intermetallic TaRhCo$_{2}$ (No. 123)
functional: DFT (LDA)
volume: 12.2 Å³ per atom

strontium yttrium iron oxide Sr$_{6}$Y$_{2}$Fe$_{4}$O$_{15}$ (No. 5)
functional: PBE+U
volume: 15.6 Å³ per atom

Ba$_{2}$CoS$_{2}$Br$_{2}$ (No. 139), ferromagnetic configuration
functional: revPBE
volume: 29.1 Å³ per atom

LiSbHf$_{2}$O$_{6}$ (No. 121), at 2 GPa
functional: DFT-PBEsol
volume: 12.5 Å³ per atom

K$_{6}$OBr$_{4}$ (No. 167)
functional: DFT-PBEsol
volume: 31.9 Å³ per atom

Si$_{3}$As$_{4}$ (No. 227)
functional: DFT-r2SCAN
volume: 19.8 Å³ per atom

sphalerite (zinc sulfide), (111)-plane biaxial strain: +1%
functional: Stillinger-Weber (force field)
volume: 19.9 Å³ per atom
expt.: unstrained ZnS (F-43m): volume = 20.51 Å³/atom (diffraction)

intermetallic AgCuSn$_{2}$ (No. 164)
functional: DFT-PBEsol
volume: 20.3 Å³ per atom

samarium manganese silicide SmMn$_{2}$Si$_{2}$ (No. 139)
functional: PET-OMat-S (machine-learned potential)
volume: 16.1 Å³ per atom

GeSi$_{2}$N$_{4}$ (No. 160)
functional: SevenNet-0 (machine-learned potential)
volume: 9.0 Å³ per atom

ordered AlTe$_{0.25}$Se$_{0.375}$S$_{0.375}$ (No. 156)
functional: PET-OMat-S+D3(BJ) (machine-learned potential)
volume: 24.5 Å³ per atom

SbNbC$_{2}$ (No. 186), at 1 GPa
functional: r2SCAN+D3(BJ)
volume: 18.1 Å³ per atom

AlSb (F-43m), +1.5% biaxial strain in the (111) plane
functional: RPBE
volume: 31.5 Å³ per atom
expt.: unstrained AlSb (F-43m): volume = 28.86 Å³/atom (diffraction)

intermetallic MoFeNi$_{2}$ (No. 47)
functional: DFT-PBEsol
volume: 11.7 Å³ per atom

AuGaOTe (R3m), at 2 GPa
functional: DFT-r2SCAN
volume: 18.6 Å³ per atom

norsethite BaMgC$_{2}$O$_{6}$ (No. 167)
functional: DFT-PBE
volume: 12.7 Å³ per atom
expt.: BaMgC2O6 (R32): volume = 12.21 Å³/atom (diffraction)